With DFT-PBEsol, we obtain for KLaTe2 in R-3m a bulk modulus B of 27 GPa.
Calculations on CsKH$_2$F$_4$ in I422 with PET-MAD-S 1.6 (machine-learned potential) yield an enthalpy of formation of -2.40 eV/atom.
Calculations on MgO in Fm-3m (at 1.5 GPa) with HSE06@PBE yield a computed smallest direct gap of 6.567 eV. In experiments on MgO (rock salt, Fm-3m) at ambient pressure, the band gap is 7.83 eV.
With DFT (LDA), we obtain for HfPd$_2$Si$_2$ in I4/mmm (on the lattice of HfNi2Si2) a density of states N(E) averaged over approximately E$_F$ ± 0.2 eV of 0.464 states/eV per atom.